Calculated properties

* Fe2Co3Ni (Cm, no. 8): RPBE total magnetic moment per atom 1.85 μB/atom
* tetradymite-type Sb2SeTe2 (R-3m), +3% uniaxial strain along [11-20], other dimensions held: PBE+D3(BJ) average nearest-neighbor distance 2.990 Å, shortest Te nearest-neighbour distance 2.989 Å, longest Te–neighbour distance in the first coordination sphere 3.010 Å
* Hf2GeSi3 (C2): r²SCAN density of states within about 0.2 eV of the Fermi energy 0.283 states/eV per atom
* MgS3 (P-421m, no. 113): PET-OMat-S (machine-learned potential) (remark: doubtful: it relaxed to a cell whose proportions differ from the given one's by over 8%) lowest Γ-point phonon frequency excluding acoustic modes (imaginary reported as negative) 71.53 1/cm
* TeMoSe6 (P4/mmm, no. 123), under 5 GPa pressure: PET-MAD-S 1.6 (machine-learned potential) average volume per atom 31.1 Å3/atom
* PbCl2 (Fm-3m, no. 225): PBEsol compression modulus 44 GPa [experimental value: PbCl2 (Pnma): bulk modulus 34 GPa (powder, high-pressure XRD equation of state)]
* ScVAs3I3 (Pm, no. 6): PBE+D3(BJ) shortest V nearest-neighbour distance 2.589 Å, longest V–neighbour distance in the first coordination sphere 2.944 Å
* 2H-WSSe (P63mc, no. 186): GW (G0W0@LDA) calculated VBM–CBM gap 1.41 eV [experimental value: WSSe (P3m1): optical gap 1.89 eV (film, 1 layer, 4 K, reflectance contrast and photoluminescence)]
* Cd4SeTe3 (P3m1, no. 156), -1% equibiaxial strain in (0001): r²SCAN average volume per atom 33.2 Å3/atom
* CuLi2Sb (Fm-3m, no. 225), in the NaLi2Sb lattice: MACE-MPA-0 (machine-learned potential) (remark: without LO-TO splitting) maximum zone-center phonon frequency (no LO-TO splitting) 247 1/cm
* YCu2PS2 (I4/mmm, no. 139): MACE-MPA-0 (machine-learned potential) compression modulus 61 GPa
* PdNi6AuIn4 (Pmm2, no. 25), -0.8% equibiaxial strain in (001): PBE calculated VBM–CBM gap 0.00 eV
* Cr3Ge2 (P-6m2, no. 187): PBEsol (remark: without LO-TO splitting) maximum zone-center phonon frequency (no LO-TO splitting) 386 1/cm
* HfSi2O6 (C222, no. 21): PBE calculated smallest valence-to-conduction band gap at the same k-point 5.341 eV
* YBaPI2 (P-6m2), at 6 GPa: rVV10 average volume per atom 37.1 Å3/atom
* ZrS2, freestanding sheet, uniaxial strain of +4.8% in the sheet plane, transverse to the shortest primitive vector: r²SCAN EA 5.18 eV
* Si7C (P-43m, no. 215): LDA average volume per atom 16.7 Å3/atom
* In2Al3P3As2 (R3m, no. 160), +1.6% equibiaxial strain in (0001): PET-OMAD-S (machine-learned potential) energy difference ΔE with respect to the unstrained lattice 5.329 meV/atom, mean in-plane stress (negative in compression) 2.235 GPa
* VSnTe4 (P2/m): optB86b-vdW (remark: doubtful: it includes the strain energy of another functional's geometry) formation enthalpy -0.20 eV per atom
* Be2ZnCdO4 (Pm, no. 6), uniaxial [100] strain of -1%: HSE06@PBE calculated smallest valence-to-conduction band gap at the same k-point 3.084 eV
* SnSi3 (P-4m2, no. 115): vdW-DF-cx θD^el 406.0 K
* In4Al2N4AsP (Cm, no. 8), uniaxial [010] strain of +3%: LDA calculated VBM–CBM gap 0.00 eV
* Hf2PtS5Se, freestanding sheet, in-plane uniaxial ε = +2%, ⊥ shortest lattice translation, other dimensions kept constant: PBE calculated smallest valence-to-conduction band gap at the same k-point 1.169 eV
* Mo4Re (C2/m, no. 12), +1% equibiaxial strain in (001): PBEsol a-axis lattice constant 12.98 Å, b-axis length 4.453 Å, unit-cell parameter c 2.681 Å, mass per unit volume 12.34 g/cm^3, average nearest-neighbor distance 2.681 Å, shortest Mo nearest-neighbour distance 2.681 Å
* CdZnSiO4 (Pmma, no. 51): PBE lowest Γ-point phonon frequency excluding acoustic modes (imaginary reported as negative) -32.38 1/cm
* CaMgZn4As4 (P2/m, no. 10), shear strain of +2.25% between the [100] and [010] directions: mBJ calculated VBM–CBM gap 0.78 eV
* Cs2AgBiIBr5 (I4mm): HSE06@PBE calculated VBM–CBM gap 1.84 eV
* GaBNAs (P-6m2, no. 187): PET-MAD-S 1.6+D3(BJ) (machine-learned potential) compression modulus 74 GPa
* V3Al9Ge (P63/mmc): PBE formation enthalpy -0.16 eV per atom
* Ta3N5 (Imm2, no. 44), (001) in-plane biaxial strain of +3%, no out-of-plane cell relaxation: r²SCAN (remark: doubtful) mh* (harmonic average over directions) 1.312 m_0, energy difference ΔE with respect to the unstrained lattice 35.05 meV/atom
* MgZnO2 (P3m1), +1% biaxial strain in the (0001) plane: PBE+D3 energy difference ΔE with respect to the unstrained lattice 1.215 meV/atom, mean in-plane stress (negative in compression) 1.861 GPa
* NiO, freestanding sheet, ε_biax = -1.5% in plane: PBEsol (remark: doubtful) energy difference ΔE with respect to the unstrained lattice 12.97 meV/atom